First-principles data

As2Cd in I4122, no. 98, ε_[001] = +0.8%, uniaxial
functional: LDA
remark: without LO-TO splitting
ω_max(Γ): 257 cm⁻¹

Co2CuAl in I4/mmm
functional: PET-OMat-S (machine-learned potential)
remark: without LO-TO splitting
ω_max(Γ): 325 cm⁻¹

Mg3Pd6Ag2Au in C2/m, +1.6% biaxial strain in the (001) plane
functional: r²SCAN
remark: without LO-TO splitting
ω_max(Γ): 244 cm⁻¹

AgAs2Ga3Se2 in P-4m2, no. 115, (110) in-plane biaxial strain of +1.2%
functional: HSE
remark: without LO-TO splitting
ω_max(Γ): 279 cm⁻¹

Cu2Mg3Sc3 in P-62m, no. 189
functional: PET-OMat-S (machine-learned potential)
remark: without LO-TO splitting
ω_max(Γ): 287 cm⁻¹

CTa in Cmcm, no. 63
functional: HSE
remark: without LO-TO splitting
ω_max(Γ): 626 cm⁻¹

Ag3As11 in Cm
functional: PET-OMat-S (machine-learned potential)
remark: without LO-TO splitting
ω_max(Γ): 256 cm⁻¹

Pt2ScZn in I4/mmm, no. 139, ε_[100] = -2.25%, uniaxial
functional: HSE
remark: without LO-TO splitting
ω_max(Γ): 277 cm⁻¹

Ba2CaMoO6 in C2/m
functional: GGA-PBEsol
remark: without LO-TO splitting
ω_max(Γ): 786 cm⁻¹
experiment: Ba2CaMoO6 (Fm-3m): highest zone-centre phonon 802 cm⁻¹ (powder, Raman)

O2W in Fm-3m, no. 225
functional: r²SCAN
remark: without LO-TO splitting
ω_max(Γ): 553 cm⁻¹

BaCuP in P-6m2, no. 187
functional: vdW-DF2
remark: without LO-TO splitting
ω_max(Γ): 172 cm⁻¹

CaZn2Se3 in P3m1
functional: PET-OMat-S (machine-learned potential)
remark: without LO-TO splitting
ω_max(Γ): 254 cm⁻¹

3R-NbSe2
functional: optB88-vdW
remark: without LO-TO splitting
ω_max(Γ): 268 cm⁻¹

NiTi2W in P4/mmm, no. 123
functional: SevenNet-l3i5 (machine-learned potential)
remark: without LO-TO splitting
ω_max(Γ): 245 cm⁻¹

Al2B3N4Sb in Imm2
functional: GGA-PBEsol
remark: without LO-TO splitting
ω_max(Γ): 962 cm⁻¹

GeSi2 in Imma, no. 74, ε_[010] = -1%, uniaxial
functional: GGA-PBEsol
remark: without LO-TO splitting
ω_max(Γ): 499 cm⁻¹